compound & symmetry & case & experiment & functional & remark & calculated E$_g$ [eV] \\
\hline
Al$_2$BN$_3$ & - & free-standing 2D crystal, biaxial in-plane strain ε = -1% & - & HSE06@PBE & - & 4.43 \\
LaRu$_3$Si$_2$ & P6/mmm & (0001) plane strained biaxially by -2.4%, remaining dimensions unchanged & unstrained LaRu3Si2 (phase not stated): band gap 0 eV (a metal, no gap) & GGA-PBE & - & 0.00 \\
B2 CoFe & - & uniaxial strain ε = +1% along [111] & unstrained CoFe (phase not stated): band gap 0 eV (metallic, no gap) & r²SCAN & - & 0.00 \\
MgScSe2I & I-4m2 & at 4.5 GPa & - & HSE03 & - & 2.48 \\
In$_2$Ga$_2$AlSb$_5$ & R3m & (0001) plane strained biaxially by +1.5%, remaining dimensions unchanged & - & HSE03 & - & 0.00 \\
WSSe & P$\bar{3}$m1 & uniaxial strain ε = +2.4% along [1$\bar{1}$00] & WSSe (P3m1): optical gap 1.84 eV (film, 1 layer, photoluminescence band centre) & WC & - & 0.64 \\
HfSiC$_2$ & P3m1 & - & - & PW91 & - & 0.90 \\
CsOs$_2$O$_6$ & Fd$\bar{3}$m & - & band gap 0 eV (β-pyrochlore, a metal, no gap) & WC & - & 0.00 \\
Nb$_3$CN$_2$ & P$\bar{6}$m2 & -4.5% (0001) biaxial strain & - & GGA-PBE & - & 0.00 \\
GeSi$_3$O$_8$ & Pmmm & at p = 5 GPa & - & HSE06@PBE & - & 6.24 \\
PtCu & P3m1 & +2.25% biaxial strain in the (0001) plane, other dimensions held & - & RPBE & - & 0.00 \\
wurtzite CdTe & - & - & CdTe (wurtzite, P63mc): band gap 1.53 eV (nanostructure, micro-photoluminescence) & HSE03 & - & 1.40 \\
WS$_2$ & - & free-standing 2D crystal, biaxial in-plane strain ε = -1% & - & GGA-PBE & - & 1.96 \\
CsRbFCl & P4mm & - & - & GW (G0W0 from PBE) & - & 7.63 \\
rock-salt YN & Fm$\bar{3}$m & - & band gap 1.5 eV & HSE03 & - & 0.88 \\
SnSi$_2$N$_4$ & P2$_1$/m & - & - & optB88-vdW & - & 2.21 \\
In$_5$Cl$_9$ & R$\bar{3}$c & at p = 6 GPa & - & HSE06@PBE & - & 2.92 \\
tetragonal Mo$_2$N & - & -1.2% (001) biaxial strain & unstrained Mo2N (phase not stated): band gap 0 eV (a metal, no gap) & GGA-PBEsol & - & 0.00 \\
Ge2BiAsTe5 & P3m1 & on the lattice of Ge2SbAsTe5 & - & HSEsol & doubtful: the step to a band edge, which was taken from another method's bands, may not hold here & 0.50 \\
TiZrO4 & R-3m & - & TiZrO4 (alloy, Pbcn): band gap 3.65 eV (diffuse reflectance at room temperature) & GW (G0W0 from PBE) & - & 2.89 \\
BaCrO2 & P4/mmm & -3% biaxial strain in the (001) plane & - & GGA-PBE & - & 0.00 \\
Sn$_2$InNbO$_6$ & Amm2 & - & - & AM05 & - & 1.77 \\
wurtzite AlN & P6$_3$mc & - & band gap 6.2 eV (wurtzite, 298 K) & HSE & - & 5.38 \\
BaPbZr$_2$O$_6$ & Amm2 & at p = 6 GPa & - & HSE06@PBE & - & 5.26 \\